Relaxed structures from a DFT study of interstitial Zn in As2Te3 (C2/m)

They can include metastable forms and reference structures, such as a clean host or a free molecule. Learned potentials proposed many of the starting structures, and made any amorphous part.

A periodic cell (As20Te30Zn, charge +2), relaxed in r2SCAN+rVV10 with forces of up to 0.11 eV/Å left:
51
Lattice="-0.8559 0 9.9521 7.3066 -10.0542 0.0239 7.3066 10.0542 0.0239" pbc="T T T"
Te 5.337 -6.036 0.336
Te 5.347 -2.047 0.331
As 7.901 -4.048 0.381
Te 12.742 0.031 0.441
Te 5.436 1.937 0.414
Te 5.254 6.009 0.385
As 2.807 -2.107 1.356
As 10.104 4.067 1.385
As 10.262 0.172 1.588
As 2.958 1.79 1.56
Zn 10.693 -4.04 2.319
Te 7.475 4.034 2.716
Te 7.478 7.985 2.711
Te 7.644 -8.021 3.003
Te 8.105 -4.049 3.004
Te 7.646 -0.068 3.01
Te 3.66 -4.043 3.254
Te 3.658 -0.139 3.342
Te 10.973 2.102 3.367
Te 4.035 3.795 3.529
Te 11.343 -1.824 3.553
As 8.512 6.011 4.237
As 1.168 -0.133 4.263
As 8.482 2.097 4.291
As 8.966 -6.406 4.685
As 8.975 -1.682 4.694
As 5.37 -6.095 5.73
As 5.373 -1.996 5.729
As 5.271 2.001 5.74
As 12.583 -0.031 5.769
As 5.4 6.01 5.784
Te 2.862 -2.042 6.482
Te 2.725 1.903 6.541
Te 10.166 4.013 6.507
Te 10.213 -4.041 6.641
Te 10.035 0.06 6.56
Te 6.42 -4.045 7.099
Te 6.335 -8.064 7.279
Te 6.326 -0.021 7.278
Te 6.309 3.94 7.26
Te 6.313 8.08 7.265
As 3.542 -4.045 8.397
As 10.923 -2.104 8.638
As 3.614 4.064 8.613
As 3.651 -0.038 8.687
As 10.96 2.005 8.716
Te 8.309 -6.205 9.48
Te 8.309 -1.889 9.479
Te 8.364 6.011 9.471
Te 1.089 0.04 9.638
Te 8.39 1.926 9.663
